DFT results

half-Heusler TaRuSb
functional: PBEsol
lattice parameter a: 6.123 Å
experimental value: a = 6.135 Å (experimental value quoted from Evers et al.)

stishovite (SiO2) in No. 136, N-on-O substitution (NO), 1 of 16 replaced
functional: PBEsol
lattice parameter a: 4.204 Å
unit-cell edge length c: 2.693 Å
mean dopant-site bond length (CN = 3): 1.804 Å
volume change per atom: 0.863 %

3R-MoTe2 in No. 160
functional: r²SCAN+rVV10
lattice parameter a: 3.546 Å
unit-cell edge length c: 21.34 Å
density ρ: 7.528 g/cm^3
mean distance to the closest neighbouring atom: 2.721 Å
average interlayer spacing: 7.112 Å
experimental value: MoTe2 (P63/mmc): density 7780 kg/m³

ZrPtSe4 in P2/m
functional: PBE+D3(BJ)
lattice parameter a: 5.890 Å
unit-cell parameter b: 3.755 Å
unit-cell edge length c: 6.030 Å
density ρ: 7.507 g/cm^3
mean distance to the closest neighbouring atom: 2.583 Å
angle β between the conventional lattice vectors a and c: 93.06 degrees

CaAlAs in No. 156
functional: PBEsol
lattice parameter a: 3.961 Å
unit-cell edge length c: 5.282 Å
density ρ: 3.285 g/cm^3
mean distance to the closest neighbouring atom: 2.676 Å
min. internuclear distance: 2.540 Å

γ-Sn3N4, O-on-N substitution (ON), 12.5% O doping
functional: PBE
lattice parameter a: 9.236 Å
mean dopant-site bond length (CN = 4): 2.260 Å
volume change per atom: 3.130 %

InAlCTe in No. 160, As-on-Te substitution (AsTe), 25% As doping
functional: PBEsol
lattice parameter a: 3.817 Å
unit-cell edge length c: 20.23 Å
mean dopant-site bond length (CN = 3): 2.442 Å
volume change per atom: -3.720 %

ordered Si0.25Ge0.75O2 in No. 5, In-on-Si substitution (InSi), 1 of 4 replaced
functional: PBEsol
lattice parameter a: 7.116 Å
unit-cell parameter b: 7.083 Å
unit-cell edge length c: 7.146 Å
mean dopant-site bond length (CN = 4): 2.021 Å
volume change per atom: 1.838 %

B2NP in No. 8
functional: PBEsol
lattice parameter a: 10.73 Å
unit-cell parameter b: 2.874 Å
unit-cell edge length c: 6.958 Å

HfSeTe, ultrathin sheet
functional: PBEsol
lattice parameter a: 3.795 Å
height difference Δz between the highest and lowest atoms: 3.335 Å

TiNb2TaC4 in No. 10, Hf-on-Nb substitution (HfNb) (site 1 of 2), 12.5% Hf doping
functional: r2SCAN
lattice parameter a: 5.452 Å
unit-cell parameter b: 3.150 Å
unit-cell edge length c: 5.455 Å
mean dopant-site bond length (CN = 6): 2.254 Å
volume change per atom: 0.652 %

SiSe2 in No. 72, B-on-Si substitution (BSi), 8.33% B doping
functional: PBE+D3(BJ)
lattice parameter a: 5.702 Å
unit-cell parameter b: 9.599 Å
unit-cell edge length c: 5.801 Å
mean dopant-site bond length (CN = 4): 2.078 Å
volume change per atom: -1.593 %

MoSTe in Cm
functional: PBE+D3(BJ)
lattice parameter a: 13.47 Å
unit-cell parameter b: 3.326 Å
unit-cell edge length c: 9.895 Å

LaPd2Ge2 in No. 139
functional: r2SCAN
lattice parameter a: 4.384 Å
unit-cell edge length c: 10.13 Å
density ρ: 8.481 g/cm^3
mean distance to the closest neighbouring atom: 2.689 Å
min. internuclear distance: 2.514 Å
experimental value: a = 4.338, c = 10.063 Å (CeAl2Ga2 type)

PdSe2 in No. 205, As-on-Se substitution (AsSe), 1 of 16 replaced
functional: PBE
lattice parameter a: 6.257 Å
mean dopant-site bond length (CN = 4): 2.539 Å
volume change per atom: -0.543 %

HfZrCN in No. 156, Mo-on-Hf substitution (MoHf), 1 of 9 replaced
functional: r2SCAN
lattice parameter a: 3.193 Å
unit-cell edge length c: 5.517 Å
mean dopant-site bond length (CN = 6): 2.255 Å
volume change per atom: -0.988 %